Simulation summary

[r²SCAN+U] MnV₂O₆ (manganese(II) metavanadate) (P4₂/mnm, #136) (remark: without LO-TO splitting): top zone-centre optical mode = 774 cm-1
[r²SCAN] Ru₂ZrGe (Fm3̄m, #225): shear modulus G = 106 GPa, Young's modulus = 276 GPa
[r²SCAN] ScTa₃C₄ (Pm3̄m, #221): cell volume per atom = 11.3 Å3/atom
[r²SCAN+DMFT at 600 K] Rh₂VO₆ (P4₂/mnm, #136), double counting: following, bands: r2scan, kelvin: 600: resistivity change with the assumed scattering rate scaled by 0.1 = 63 %
[r²SCAN+rVV10] K₂MnV₂O₇ (P4̄2₁m, #113): magnetic moment per atom = 0.00 μB/atom
[r²SCAN] Fe7O12 (R3): magnetic moment per atom = 0.00 μB/atom
[r²SCAN+rVV10] CdGa₂GeSb₄ (I4̄, #82): D_calc = 5.65 g/cc, energy relative to competing phases = 49 meV atom⁻¹, atomisation energy per atom = 2.90 eV per atom, D(EF) = 0.03 per eV per atom
[HSE] Mg2CdS3 (Cmc21): calculated band-gap energy = 3.71 eV
[phonons alone in r²SCAN, at 300 K] BaC₆ (P6₃/mmc, #194): electron λ_mfp (300 K, r2SCAN) = 16.1 nm
[r²SCAN+rVV10] AgCuHgGeTe₄ (I4̄, #82), (123) slab: surface energy per unit area = 0.46 J/m2
[r²SCAN+rVV10] Mo₃Sb (Pm3̄n, #223): cell volume per atom = 16.4 Å3/atom
[r²SCAN] forsterite (dimagnesium silicate) (Pnma, #62) (remark: without LO-TO splitting): top zone-centre optical mode = 987 cm-1 [measured: highest zone-centre phonon 987 cm⁻¹ (single crystal, infrared reflectivity)]
[GGA-PBEsol] Ti₂Nb₆B (Cmcm, #63): cell volume per atom = 15.8 Å3/atom
[r²SCAN] Ba3SnSe4Cl2 (Cmc21): D_calc = 4.29 g/cc, atomisation energy per atom = 4.21 eV per atom
[linear response in PBEsol] LaRhSi (P2₁3, #198): total EPC strength = 0.35
[r²SCAN] BeB2O4 (R-3): magnetic moment per atom = 0.00 μB/atom